NiCN2 [P63/mmc, No. 194], on the lattice of PbCN2 by r2SCAN → largest local magnetic moment (spin contribution) 1.607 Bohr magnetons
Pd5Co [Cmmm, No. 65], spins up-up-down by r²SCAN-L → largest local magnetic moment (spin contribution) 2.164 Bohr magnetons
Ti3Ru [Fm-3m] by HSE06 (remark: doubtful) → largest local magnetic moment (spin contribution) 1.375 Bohr magnetons
RbCoCrF6 [P312] by r2SCAN → largest local magnetic moment (spin contribution) 2.857 Bohr magnetons
CuK2C2O6 [Fdd2, No. 43], at 6 GPa by HISS → largest local magnetic moment (spin contribution) 0.775 Bohr magnetons
ULiO3 [R-3c, No. 167] by HSE06 → largest local magnetic moment (spin contribution) 1.076 Bohr magnetons
VOF2 [Imm2, No. 44], spins 90° spiral by rev-vdW-DF2 → largest local magnetic moment (spin contribution) 1.026 Bohr magnetons, ΔE vs. the state converged from a ferromagnetic initial guess -0.405 meV per V atom
FeRe3 [P63/mmc, No. 194] by PBEsol+SOC (remark: doubtful) → largest local magnetic moment (spin contribution) 0.600 Bohr magnetons
SrBiFeNbO6 [R3], -0.75% biaxial strain in the (0001) plane by mBEEF → largest local magnetic moment (spin contribution) 3.645 Bohr magnetons, strain energy 1.447 meV atom⁻¹, mean in-plane normal stress in the tension-positive convention -1.796 GPa
NiCuO2 [R-3m, No. 166] by HSE06 → largest local magnetic moment (spin contribution) 1.321 Bohr magnetons
MnNaCs2H6 [P-3m1, No. 164], -3% biaxial strain in the (0001) plane by PBEsol → largest local magnetic moment (spin contribution) 2.074 Bohr magnetons, magnetocrystalline anisotropy energy E_MCA (positive favors an easy axis) -0.056 meV atom⁻¹, MCA energy density (+ easy axis, − easy plane) -0.514 MJ/m³, M_orb for the most magnetic atomic species -0.017 Bohr magnetons, strain energy 4.383 meV atom⁻¹, mean in-plane normal stress in the tension-positive convention -1.196 GPa
Nb2NiLaO7F [P4/mmm, No. 123] by HSE06 → largest local magnetic moment (spin contribution) 1.817 Bohr magnetons
L10 MnPt, +3% biaxial strain in the (100) plane, other dimensions held by PBEsol → largest local magnetic moment (spin contribution) 3.677 Bohr magnetons, strain energy 34.42 meV atom⁻¹, mean in-plane normal stress in the tension-positive convention 12.33 GPa [measured: unstrained MnPt (P4/mmm): ordered moment = 4.3 μB (powder, for Mn, 295 K, neutron diffraction)]
NiBa2P2 [I4/mmm, No. 139] by HSE06 → largest local magnetic moment (spin contribution) 1.204 Bohr magnetons
Pd2CrO6 [C2/m, No. 12], spins alternating (001) planes by HSE06 → largest local magnetic moment (spin contribution) 2.039 Bohr magnetons
Al10WTi [P312, No. 149], +1.5% biaxial strain in the (0001) plane by r2SCAN (remark: doubtful) → largest local magnetic moment (spin contribution) 0.750 Bohr magnetons, strain energy 5.533 meV atom⁻¹, mean in-plane normal stress in the tension-positive convention 3.626 GPa